First-principles data

| compound | measured | theory | ρph(300 K) in the ab plane [μΩ-cm] | ρph(300 K) along c [μΩ-cm] | electron-phonon coupling strength λ | electron mean free path (EMFP) at 300 K [nm] |
|---|---|---|---|---|---|---|
| alpha-scandium | resistivity = 70.9 μΩ cm (in the basal plane, 295 K, handbook value), resistivity = 30 μΩ cm (hcp, along c, 298 K) | DFT-PBEsol | 62.75 | 24.79 | 0.504 | 2.270 |